Calculated properties

| Compound | Space group | Case | experiment | Theory | Remark | Result |
|---|---|---|---|---|---|---|
| tetragonal copper aluminum ditelluride | I-42d | -1.6% biaxial strain in the (001) plane | unstrained CuAlTe2 (chalcopyrite, I-42d): band gap 2.06 eV (300 K) | optB86b-vdW+U | - | calculated band-gap energy 1.49 eV |
| β-cristobalite silica | I-42d | +2% uniaxial strain along [100] | - | DFT (PBEsol) | - | lowest Γ-point phonon frequency excluding acoustic modes (imaginary reported as negative) 105.6 cm-1 |
| Hf3TiN4 | P4/mmm | - | - | DFT (r2SCAN) | - | bulk resistivity at room temperature 25.9 micro-ohm cm |
| Na2TeBr4I2 | C2/m | - | - | PET-OMAD-S+D3(BJ) (machine-learned potential) | - | cell volume per atom 30.5 Å3/atom |
| ZrZnSb2 | Amm2 | on the lattice of ZrAlSb2 | - | SCAN | doubtful | Fermi velocity averaged over the Fermi surface 5.310 10⁵ m/s |
| monoclinic Ba<sub>2</sub>BiNbO<sub>6</sub> | C2/m | - | Ba2BiNbO6 (double perovskite, R-3): band gap 2.8 eV (film, 300 K, UV-vis-NIR absorption) | rSCAN | - | calculated band-gap energy 2.34 eV |
| tetragonal Cu<sub>2</sub>La<sub>2</sub>Sb<sub>2</sub>N | I4/mmm | - | - | DFT (r2SCAN) | - | formation enthalpy -0.63 eV/atom |
| tetragonal Pt<sub>2</sub>CuAl<sub>4</sub> | P4/mmm | - | - | DFT (PBEsol) | - | lowest Γ-point phonon frequency excluding acoustic modes (imaginary reported as negative) 86.43 cm-1; phonon resistivity ρ<sub>ph</sub> perpendicular to c at T = 300 K 8.727 micro-ohm cm; c-axis resistivity due to electron-phonon scattering at 300 K 10.65 micro-ohm cm; electron-phonon mass enhancement parameter λ 0.423; mean free path l<sub>e</sub> of conduction electrons at 300 K 12.15 nm |
| triclinic Li<sub>2</sub>CdSiSeS<sub>2</sub>Te | P1 | - | - | DFT (LDA) | doubtful: it includes the strain energy of another functional's geometry | ΔH<sub>mix</sub> relative to Li<sub>2</sub>CdSiSe<sub>3</sub>Te (Cm) and Li<sub>2</sub>CdSiS<sub>3</sub>Te (Cm) -3.361 meV atom⁻¹ |
| hexagonal BaGaBO<sub>3</sub>F<sub>2</sub> | P6<sub>3</sub>/m | on the lattice of BaAlBO3F2 | - | r²SCAN+D4 | - | calculated lowest direct band-gap energy E<sub>dir</sub> 6.551 eV |
| tetragonal Sr<sub>2</sub>TiPtO<sub>6</sub> | I4/m | - | - | DFT (PBEsol) | doubtful | static k value 31.4 |
| AlClBr2 | P1 | - | - | PET-MAD-S 1.6+D3(BJ) (machine-learned potential) | without LO-TO splitting | top zone-centre optical mode 407 cm-1 |